Simulation summary

Calculations on the (100) surface of YbMn2Ge2 (I4/mmm) (7.8 Å film) with PBEsol+SOC (remark: 4f moments left out) yield a D(E) averaged from about 0.2 eV below to about 0.2 eV above E_F of 0.564 states/eV per atom, a maximum spin magnetic moment on a single atom of 2.865 Bohr magnetons and a maximum absolute m_orb over all atomic sites of 0.016 Bohr magnetons.
With GGA-PBEsol, we obtain for Sr3AlO4H (I4/mcm) a calculated maximum gap around the Fermi energy of 4.524 eV and a calculated highest occupied to lowest unoccupied eigenvalue gap of 4.524 eV.
With GGA-PBEsol, we obtain for a neutral Ga vacancy (site 3 of 3) in Sr2Zn3Ga4Si (P-4m2) (30-atom cell, from the pure elements) an energy of formation of 1.15 eV.
When Al0.75Ga0.25N (alloy, wurtzite, P63mc) is measured, the band gap is 5.25 eV (film, 300 K, deep-UV photoluminescence). Calculations on a neutral vacant Al site (site 3 of 3) in ordered Al0.75Ga0.25N (P3m1) (32-atom cell) with HSE yield a calculated maximum gap around the Fermi energy of 1.413 eV, a calculated highest occupied to lowest unoccupied eigenvalue gap of 1.402 eV, a total spin moment per cell of 3 Bohr magnetons and a maximum spin magnetic moment on a single atom of 0.566 Bohr magnetons.
Calculations on a neutral Al vacancy (4-fold site) in Ga5Al2N5P2 (P1) (28-atom cell) with HSE (remark: doubtful) yield a total spin moment per cell of 0.000 Bohr magnetons and a maximum spin magnetic moment on a single atom of 0.000 Bohr magnetons.
Calculations on NbMnRuAl (F-43m) with GGA-PBEsol yield a net magnetic moment μ of 0.23 μB/atom.
Calculations on a (100) slab of CaScPt2Al (I-4m2) (10.4 Å film) with GGA-PBEsol yield a D(E) averaged from about 0.2 eV below to about 0.2 eV above E_F of 0.572 states/eV per atom.
Calculations on KRhF6 (R-3m) with SevenNet-l3i5 (machine-learned potential) yield a V/N of 15.8 Å³ per atom.
With HISS+SOC, we obtain for the (110) surface of Tl4ZrTe4 (C2/m) (4.0 Å film) a calculated bandgap of 1.23 eV.
Calculations on the (100) surface of Ga5N2P2As (Imm2) (3.6 Å film) with PET-MAD-S 1.6+D3(BJ) (machine-learned potential) yield a surface energy σ of 0.77 J/m2.
Calculations on ordered Cd0.6Zn0.4Te (Cm) with Stillinger-Weber (force field) yield a bulk modulus B of 47 GPa.
Calculations on a neutral P interstitial in Ga3Al5P8 (Amm2) (32-atom cell, from the pure elements) with HSE (remark: doubtful: it includes the strain energy of another functional's geometry) yield an energy of formation of 3.82 eV.
Calculations on Ga incorporated on the Si sublattice in HP3-SiS2 (1 in 8) with mBEEF yield a maximum spin magnetic moment on a single atom of 0.099 Bohr magnetons.
With r²SCAN, we obtain for Zr3Ta2C5 (C2/m) a lattice constant a of 10.82 angstrom, a lattice parameter b of 3.248 angstrom, a lattice constant c of 7.973 angstrom, a density of 9.483 g cm⁻³, an average nearest-neighbor distance of 2.272 angstrom and an angle β between the conventional lattice vectors a and c of 119.6 deg.
Calculations on Sc incorporated on the Ta sublattice (site 2 of 2) in TaSi2C3 (Cm) (1 in 6) with MACE-MPA-0 (machine-learned potential) yield a substitution energy of -1.03 eV.
Calculations on the (001) surface of FeSi2 (P4/mmm) (10.2 Å film) with r2SCAN+rVV10 yield a D(E) averaged from about 0.2 eV below to about 0.2 eV above E_F of 0.446 states/eV per atom.